{"formula": "Cd2ZnTe3", "sg": "Cmc21", "xc": "r²SCAN+rVV10", "volume [Å³ per atom]": 32}
{"formula": "Li2Be2SiTe5", "sg": "Imm2", "xc": "DFT-r2SCAN", "density [g/cm³]": 4.40, "energy above competing phases [meV/atom]": 53, "cohesive energy [eV/atom]": 3.20}
{"formula": "benitoite (BaTiSi3O9)", "xc": "GW (G₀W₀@r²SCAN)", "calculated band gap [eV]": 6.2}
{"formula": "RaSrSi", "sg": "Pnma", "case": "gap: own, wavelength: 589, thickness: 500", "xc": "r²SCAN with independent particles and LAK's gap, where absorption reaches 1 per μm", "photon energy at which absorption reaches 1 per μm [eV]": 0.41}
{"formula": "Zr3PbH", "sg": "Pm-3m", "xc": "DFT-r2SCAN", "density [g/cm³]": 8.71, "cohesive energy [eV/atom]": 4.81, "states at Fermi level [per eV per atom]": 0.982}
{"formula": "AsTeI", "sg": "P3m1", "xc": "rev-vdW-DF2", "formation energy [eV per atom]": -0.1}
{"formula": "Lu5Ge3", "sg": "P63/mcm", "experiment": "formation enthalpy = -745 kJ/mol (give or take 0.023, at 298 K)", "xc": "DFT-r2SCAN", "formation energy [eV per atom]": -0.9}
{"formula": "Li2PdH3", "sg": "R-3m", "xc": "DFT-r2SCAN", "formation energy [eV per atom]": -0.3}
{"formula": "HoCu3Cl6", "sg": "P31m", "xc": "DFT-r2SCAN", "largest coupling of a longitudinal thickness vibration [%]": 8.4, "largest longitudinal piezoelectric stress coefficient [C/m²]": 0.28, "largest transverse coefficient e31,f of a clamped film [C/m²]": 0.36, "hydrostatic piezoelectric coefficient [pC/N]": 8.8, "least principal strain coefficient in a field along the polar axis [pC/N]": 2.5}
{"formula": "CuScTeS", "sg": "P21/m", "xc": "DFT-r2SCAN", "calculated least direct gap [eV]": 0.31}
{"formula": "InZrCl4F", "sg": "C2/m", "xc": "an independent-particle absorption spectrum (r²SCAN+rVV10, shifted to G0W0's gap)", "Abbe number": 29.0, "spread of the onset of absorption between polarisations [eV]": 0.27, "absorption coefficient at 230 nm [per μm]": 27.43, "birefringence at 230 nm": 0.742, "refractive index at 230 nm": 1.89, "calculated height of the onset of absorption above the band gap [eV]": 0.40}
{"formula": "Ga3BO6", "sg": "Pnma", "xc": "DFT-r2SCAN", "remark": "or more", "hole mass in the heaviest direction [mₑ]": 50}
{"formula": "delafossite AgAlO2", "sg": "R-3m", "xc": "DFT-r2SCAN", "shear modulus [GPa]": 63, "Young's modulus [GPa]": 169}
{"formula": "Mg2In2SeS4", "sg": "P-3m1", "xc": "optB86b-vdW", "density [g/cm³]": 3.87, "energy above competing phases [meV/atom]": 48}
{"formula": "Li3UO4", "sg": "Pm-3m", "xc": "r²SCAN+U", "volume [Å³ per atom]": 10}
{"formula": "GaAlSe2", "sg": "R3m", "xc": "r²SCAN+rVV10", "magnetic moment [μB per atom]": 0.0}